Computed values

We ran a learned potential, on a structure that the potential relaxed and DFT didn't on Li2WON2 in Cc and found that its MLIP-relaxed volume (no DFT relaxation) is 11.95 Å³ per atom, its energy of formation ΔEf from a machine-learned interatomic potential at the geometry optimized with that potential rather than DFT is -1.162 eV/atom and its energy relative to competing phases from a machine-learning potential, on a geometry optimized with the potential but not with DFT is 106 meV per atom. In experiments on Ag2O (Pn-3m), the volume is 17.50 Å³/atom (diffraction) and the formation enthalpy is -31 kJ/mol (298 K, Kubaschewski thermochemical tables). We ran a learned potential, on a structure that the potential relaxed and DFT didn't on Ag2O in I41/amd and found that its MLIP-relaxed volume (no DFT relaxation) is 14.70 Å³ per atom, its energy of formation ΔEf from a machine-learned interatomic potential at the geometry optimized with that potential rather than DFT is -0.036 eV/atom and its energy relative to competing phases from a machine-learning potential, on a geometry optimized with the potential but not with DFT is 39 meV per atom. We ran a learned potential, on a structure that the potential relaxed and DFT didn't on tetragonal KZn2Bi4 in I4/mmm and found that its MLIP-relaxed volume (no DFT relaxation) is 37.95 Å³ per atom, its energy of formation ΔEf from a machine-learned interatomic potential at the geometry optimized with that potential rather than DFT is 0.033 eV/atom and its energy relative to competing phases from a machine-learning potential, on a geometry optimized with the potential but not with DFT is 186 meV per atom. When monoclinic ScTaO3F2 in Pc is calculated with a learned potential, on a structure that the potential relaxed and DFT didn't, the MLIP-relaxed volume (no DFT relaxation) is 12.91 Å³ per atom, the energy of formation ΔEf from a machine-learned interatomic potential at the geometry optimized with that potential rather than DFT is -3.610 eV/atom and the energy relative to competing phases from a machine-learning potential, on a geometry optimized with the potential but not with DFT is 57 meV per atom. We ran a learned potential, on a structure that the potential relaxed and DFT didn't on cubic RuPtBe2 in Fm-3m and found that its MLIP-relaxed volume (no DFT relaxation) is 10.77 Å³ per atom, its energy of formation ΔEf from a machine-learned interatomic potential at the geometry optimized with that potential rather than DFT is -0.510 eV/atom and its energy relative to competing phases from a machine-learning potential, on a geometry optimized with the potential but not with DFT is 59 meV per atom. When K2NaPtGe4 in Pmmn is calculated with a learned potential, on a structure that the potential relaxed and DFT didn't, the MLIP-relaxed volume (no DFT relaxation) is 26.36 Å³ per atom, the energy of formation ΔEf from a machine-learned interatomic potential at the geometry optimized with that potential rather than DFT is -0.211 eV/atom and the energy relative to competing phases from a machine-learning potential, on a geometry optimized with the potential but not with DFT is 70 meV per atom. We ran a learned potential, on a structure that the potential relaxed and DFT didn't on cubic La2InSn in Fm-3m and found that its MLIP-relaxed volume (no DFT relaxation) is 29.67 Å³ per atom, its energy of formation ΔEf from a machine-learned interatomic potential at the geometry optimized with that potential rather than DFT is -0.679 eV/atom and its energy relative to competing phases from a machine-learning potential, on a geometry optimized with the potential but not with DFT is 107 meV per atom. When tetragonal AgSc4Se5 in I4/m is calculated with a learned potential, on a structure that the potential relaxed and DFT didn't, the MLIP-relaxed volume (no DFT relaxation) is 20.47 Å³ per atom, the energy of formation ΔEf from a machine-learned interatomic potential at the geometry optimized with that potential rather than DFT is -1.565 eV/atom and the energy relative to competing phases from a machine-learning potential, on a geometry optimized with the potential but not with DFT is 168 meV per atom. When rhombohedral Tl2CaV2O7 in R-3m is calculated with a learned potential, on a structure that the potential relaxed and DFT didn't, the MLIP-relaxed volume (no DFT relaxation) is 18.78 Å³ per atom, the energy of formation ΔEf from a machine-learned interatomic potential at the geometry optimized with that potential rather than DFT is -2.231 eV/atom and the energy relative to competing phases from a machine-learning potential, on a geometry optimized with the potential but not with DFT is 52 meV per atom. When hexagonal BaCrS3 in P63/mmc is calculated with a learned potential, on a structure that the potential relaxed and DFT didn't, the MLIP-relaxed volume (no DFT relaxation) is 21.21 Å³ per atom, the energy of formation ΔEf from a machine-learned interatomic potential at the geometry optimized with that potential rather than DFT is -1.381 eV/atom and the energy relative to competing phases from a machine-learning potential, on a geometry optimized with the potential but not with DFT is 89 meV per atom. We ran a learned potential, on a structure that the potential relaxed and DFT didn't on trigonal Te5Se in P-3m1 and found that its MLIP-relaxed volume (no DFT relaxation) is 29.46 Å³ per atom, its energy of formation ΔEf from a machine-learned interatomic potential at the geometry optimized with that potential rather than DFT is 0.077 eV/atom and its energy relative to competing phases from a machine-learning potential, on a geometry optimized with the potential but not with DFT is 85 meV per atom. When hexagonal SrPt2Sn3 in P6/mmm is calculated with a learned potential, on a structure that the potential relaxed and DFT didn't, the MLIP-relaxed volume (no DFT relaxation) is 22.88 Å³ per atom, the energy of formation ΔEf from a machine-learned interatomic potential at the geometry optimized with that potential rather than DFT is -0.487 eV/atom and the energy relative to competing phases from a machine-learning potential, on a geometry optimized with the potential but not with DFT is 234 meV per atom. We ran a learned potential, on a structure that the potential relaxed and DFT didn't on trigonal Mg3Ti5C2O4 in P-3m1 and found that its MLIP-relaxed volume (no DFT relaxation) is 10.78 Å³ per atom, its energy of formation ΔEf from a machine-learned interatomic potential at the geometry optimized with that potential rather than DFT is -1.977 eV/atom and its energy relative to competing phases from a machine-learning potential, on a geometry optimized with the potential but not with DFT is 79 meV per atom. We ran a learned potential, on a structure that the potential relaxed and DFT didn't on triclinic In9Ta4F24 in P-1 and found that its MLIP-relaxed volume (no DFT relaxation) is 17.85 Å³ per atom, its energy of formation ΔEf from a machine-learned interatomic potential at the geometry optimized with that potential rather than DFT is -2.576 eV/atom and its energy relative to competing phases from a machine-learning potential, on a geometry optimized with the potential but not with DFT is 41 meV per atom. Measurements on KSi2BO6 (P212121) find a volume of 12.23 Å³/atom (diffraction). We ran a learned potential, on a structure that the potential relaxed and DFT didn't on monoclinic KSi2BO6 in P21 and found that its MLIP-relaxed volume (no DFT relaxation) is 13.50 Å³ per atom, its energy of formation ΔEf from a machine-learned interatomic potential at the geometry optimized with that potential rather than DFT is -2.949 eV/atom and its energy relative to competing phases from a machine-learning potential, on a geometry optimized with the potential but not with DFT is 50 meV per atom. When LuAlSn in Cmcm is calculated with a learned potential, on a structure that the potential relaxed and DFT didn't, the MLIP-relaxed volume (no DFT relaxation) is 22.32 Å³ per atom, the energy of formation ΔEf from a machine-learned interatomic potential at the geometry optimized with that potential rather than DFT is -0.480 eV/atom and the energy relative to competing phases from a machine-learning potential, on a geometry optimized with the potential but not with DFT is 68 meV per atom. When K2LiB3F12 in C2 is calculated with a learned potential, on a structure that the potential relaxed and DFT didn't, the MLIP-relaxed volume (no DFT relaxation) is 15.56 Å³ per atom, the energy of formation ΔEf from a machine-learned interatomic potential at the geometry optimized with that potential rather than DFT is -3.218 eV/atom and the energy relative to competing phases from a machine-learning potential, on a geometry optimized with the potential but not with DFT is 44 meV per atom. We ran a learned potential, on a structure that the potential relaxed and DFT didn't on tetragonal LiLa4In in P4/mmm and found that its MLIP-relaxed volume (no DFT relaxation) is 31.01 Å³ per atom, its energy of formation ΔEf from a machine-learned interatomic potential at the geometry optimized with that potential rather than DFT is -0.177 eV/atom and its energy relative to competing phases from a machine-learning potential, on a geometry optimized with the potential but not with DFT is 59 meV per atom. When tetragonal Y2HgO2 in I4/mmm is calculated with a learned potential, on a structure that the potential relaxed and DFT didn't, the MLIP-relaxed volume (no DFT relaxation) is 18.11 Å³ per atom, the energy of formation ΔEf from a machine-learned interatomic potential at the geometry optimized with that potential rather than DFT is -2.809 eV/atom and the energy relative to competing phases from a machine-learning potential, on a geometry optimized with the potential but not with DFT is 63 meV per atom. We ran a learned potential, on a structure that the potential relaxed and DFT didn't on orthorhombic Hf2O3F2 in Pmma and found that its MLIP-relaxed volume (no DFT relaxation) is 13.82 Å³ per atom, its energy of formation ΔEf from a machine-learned interatomic potential at the geometry optimized with that potential rather than DFT is -3.855 eV/atom and its energy relative to competing phases from a machine-learning potential, on a geometry optimized with the potential but not with DFT is 102 meV per atom. We ran a learned potential, on a structure that the potential relaxed and DFT didn't on tetragonal Na2Pd4TlIn in P4/mmm and found that its MLIP-relaxed volume (no DFT relaxation) is 16.93 Å³ per atom, its energy of formation ΔEf from a machine-learned interatomic potential at the geometry optimized with that potential rather than DFT is -0.324 eV/atom and its energy relative to competing phases from a machine-learning potential, on a geometry optimized with the potential but not with DFT is 51 meV per atom. When rhombohedral GaAlTe2 in R3m is calculated with a learned potential, on a structure that the potential relaxed and DFT didn't, the MLIP-relaxed volume (no DFT relaxation) is 30.14 Å³ per atom, the energy of formation ΔEf from a machine-learned interatomic potential at the geometry optimized with that potential rather than DFT is -0.468 eV/atom and the energy relative to competing phases from a machine-learning potential, on a geometry optimized with the potential but not with DFT is 6 meV per atom. When orthorhombic LiYO4 in Fddd is calculated with a learned potential, on a structure that the potential relaxed and DFT didn't, the MLIP-relaxed volume (no DFT relaxation) is 11.54 Å³ per atom, the energy of formation ΔEf from a machine-learned interatomic potential at the geometry optimized with that potential rather than DFT is -2.106 eV/atom and the energy relative to competing phases from a machine-learning potential, on a geometry optimized with the potential but not with DFT is 128 meV per atom. We ran a learned potential, on a structure that the potential relaxed and DFT didn't on orthorhombic Pd3Ge in Pbam and found that its MLIP-relaxed volume (no DFT relaxation) is 15.05 Å³ per atom, its energy of formation ΔEf from a machine-learned interatomic potential at the geometry optimized with that potential rather than DFT is -0.340 eV/atom and its energy relative to competing phases from a machine-learning potential, on a geometry optimized with the potential but not with DFT is 160 meV per atom. We ran a learned potential, on a structure that the potential relaxed and DFT didn't on hexagonal Cs2PdTl6 in P-62m and found that its MLIP-relaxed volume (no DFT relaxation) is 33.57 Å³ per atom, its energy of formation ΔEf from a machine-learned interatomic potential at the geometry optimized with that potential rather than DFT is -0.088 eV/atom and its energy relative to competing phases from a machine-learning potential, on a geometry optimized with the potential but not with DFT is 93 meV per atom. When hexagonal Os2BH in P63/mmc is calculated with a learned potential, on a structure that the potential relaxed and DFT didn't, the MLIP-relaxed volume (no DFT relaxation) is 9.19 Å³ per atom, the energy of formation ΔEf from a machine-learned interatomic potential at the geometry optimized with that potential rather than DFT is 0.184 eV/atom and the energy relative to competing phases from a machine-learning potential, on a geometry optimized with the potential but not with DFT is 289 meV per atom. We ran a learned potential, on a structure that the potential relaxed and DFT didn't on monoclinic Cs2AuF in P21/m and found that its MLIP-relaxed volume (no DFT relaxation) is 35.93 Å³ per atom, its energy of formation ΔEf from a machine-learned interatomic potential at the geometry optimized with that potential rather than DFT is -1.460 eV/atom and its energy relative to competing phases from a machine-learning potential, on a geometry optimized with the potential but not with DFT is 70 meV per atom. When orthorhombic Zr3Be2SiB3 in Amm2 is calculated with a learned potential, on a structure that the potential relaxed and DFT didn't, the MLIP-relaxed volume (no DFT relaxation) is 11.95 Å³ per atom, the energy of formation ΔEf from a machine-learned interatomic potential at the geometry optimized with that potential rather than DFT is -0.784 eV/atom and the energy relative to competing phases from a machine-learning potential, on a geometry optimized with the potential but not with DFT is 63 meV per atom. When orthorhombic Li4CN2F2 in Pmna is calculated with a learned potential, on a structure that the potential relaxed and DFT didn't, the MLIP-relaxed volume (no DFT relaxation) is 10.27 Å³ per atom, the energy of formation ΔEf from a machine-learned interatomic potential at the geometry optimized with that potential rather than DFT is -1.775 eV/atom and the energy relative to competing phases from a machine-learning potential, on a geometry optimized with the potential but not with DFT is 52 meV per atom. When tetragonal W2Re5GeB2 in P4/mbm is calculated with a learned potential, on a structure that the potential relaxed and DFT didn't, the MLIP-relaxed volume (no DFT relaxation) is 12.91 Å³ per atom, the energy of formation ΔEf from a machine-learned interatomic potential at the geometry optimized with that potential rather than DFT is -0.058 eV/atom and the energy relative to competing phases from a machine-learning potential, on a geometry optimized with the potential but not with DFT is 106 meV per atom. When YNiPt3Cu in P-6m2 is calculated with a learned potential, on a structure that the potential relaxed and DFT didn't, the MLIP-relaxed volume (no DFT relaxation) is 16.24 Å³ per atom, the energy of formation ΔEf from a machine-learned interatomic potential at the geometry optimized with that potential rather than DFT is -0.600 eV/atom and the energy relative to competing phases from a machine-learning potential, on a geometry optimized with the potential but not with DFT is 74 meV per atom. We ran a learned potential, on a structure that the potential relaxed and DFT didn't on trigonal Na4Li14Cu22Sb5 in P-3m1 and found that its MLIP-relaxed volume (no DFT relaxation) is 15.90 Å³ per atom, its energy of formation ΔEf from a machine-learned interatomic potential at the geometry optimized with that potential rather than DFT is -0.271 eV/atom and its energy relative to competing phases from a machine-learning potential, on a geometry optimized with the potential but not with DFT is 53 meV per atom.